Calculated properties

Within PET-OMat-S+D3(BJ) (machine-learned potential), K2AuCuTe2 in C2/m (remark: without LO-TO splitting) is found to have a highest-frequency Γ mode without LO–TO splitting of 265 1/cm.
Within HSE06, ordered Hg0.4Zn0.6S in R3m, no. 160 (+2% uniaxial strain parallel to [11-20]) is found to have a unit-cell parameter a of 3.956 Å, a length of lattice vector c of 48.92 Å, a mass per unit volume of 5.614 g cm⁻³, a mean NN distance of 2.389 Å, a minimum distance from S to its nearest neighbors of 2.336 Å and a distance from S to its farthest first-shell neighbor of 2.532 Å.
Within r2SCAN-L, HfZr4MoN6 in P3m1, no. 156 is found to have a formation energy per atom of -1.54 eV per atom.
YMn2O6 in P-31m, no. 162 was studied in PBEsol, where its polycrystalline transverse sound velocity equals 3.697 km/s and its Debye temperature ΘD from the average sound velocity equals 554.9 K.
Within HSE06, Nb5Ni in Cmmm is found to have a volume of 16.6 Å³ per atom. In the lab, Nb5Ni (Fd-3m) shows a volume of 16.44 Å³/atom (diffraction).
Within WC, zinc-blende boron phosphide in F-43m, no. 216 (+2% strain along [110], no Poisson relaxation) is found to have a total energy per atom referenced to zero strain of 5.180 meV per atom and a uniaxial stress σ (positive in tension) of 7.590 GPa.
Lu2ScZrP4 in P2/m, no. 10 was studied in r²SCAN, where its mass per unit volume equals 6.435 g cm⁻³, its mean NN distance equals 2.683 Å, its unit-cell parameter a equals 6.609 Å, its lattice constant b equals 3.812 Å, its length of lattice vector c equals 6.621 Å and its lattice angle β of the conventional cell equals 109.3 degrees.
Fe2CrCSn in P4/mmm, no. 123 (+1.5% uniaxial strain parallel to [001]) was studied in PBEsol, where its average DOS within approximately ±0.2 eV of the Fermi level equals 0.934 states/eV per atom, its electron spin polarization in an energy window around EF equals -13.13 %, its max. atomic spin moment ms equals 1.091 μ_B, its total energy per atom referenced to zero strain equals 3.209 meV per atom and its uniaxial stress σ (positive in tension) equals 5.952 GPa.
Within HSE06, V2Al3 in C2/m, no. 12 (-2% uniaxial strain parallel to [001]) is found to have a theoretical Eg of 0.00 eV.
Within AM05, SrZn2O3 in Immm, no. 71 is found to have a theoretical minimum direct band gap of 1.866 eV.
Within r²SCAN, FeB-type titanium monosilicide in Pnma, no. 62 (biaxial ε∥ = +0.5%, (001) plane) is found to have a volume of 14.8 Å³ per atom.
Bi2PbSnO6 in R-3, no. 148 was studied in PBEsol, where its CBM effective mass equals 0.69 mₑ.
hexagonal Gd2O3 in P-3m1 (+3.38% shear strain between [1-100] and [0001]) was studied in TASK, where its max. atomic spin moment ms equals 6.746 μ_B.
Within mBEEF, HfSn3Zr4O2 in Fmmm, no. 69 is found to have a volume of 19.3 Å³ per atom.
kesterite copper zinc tin sulfide (+3% uniaxial strain parallel to [001]) was studied in HSE12s, where its theoretical Eg equals 1.72 eV.
Within PBEsol, VPd2Au in P4/mmm, no. 123 is found to have a stiffness matrix element C13 of 159.3 GPa, a stiffness matrix element C33 of 270.1 GPa, a stiffness matrix element C44 of 77.26 GPa, a Poisson's ratio (Voigt–Reuss–Hill average) of 0.350, a longitudinal wave speed cL in a polycrystal of 4.708 km/s and a polycrystalline transverse sound velocity of 2.259 km/s.
Sc3GaAl2N6 in P-3m1, no. 164 was studied in PBEsol, where its mean long-wavelength refractive index equals 2.882.
MoZn3 in Pm-3m, no. 221 was studied in r²SCAN, where its average DOS within approximately ±0.2 eV of the Fermi level equals 0.214 states/eV per atom and its ⟨vF⟩ equals 5.434 10⁵ m/s.
Within LDA, half-Heusler LiMgBi in F-43m is found to have a volume of 24.7 Å³ per atom.
Li2InCl3 in P-4m2 (at 4 GPa) was studied in HSE06, where its theoretical Eg equals 3.95 eV.
Within LDA, HfTiGe in Ima2, no. 46 is found to have an average DOS within approximately ±0.4 eV of the Fermi level of 0.575 states/eV per atom and an energy relative to the composition-weighted average of Hf2Ge and Ti2Ge in their I4/mcm forms of 26.69 meV per atom.
WVZrSnS8 in P-1, no. 2 was studied in HSE06, where its Debye temperature ΘD from the average sound velocity equals 305.9 K.
Lu2ZrRh in P4/mmm was studied in PET-OMat-S (machine-learned potential), where its formation energy per atom equals -0.44 eV per atom.
C2BiSbO6 in R3m, no. 160 was studied in r2SCAN+rVV10, where its theoretical Eg equals 2.02 eV.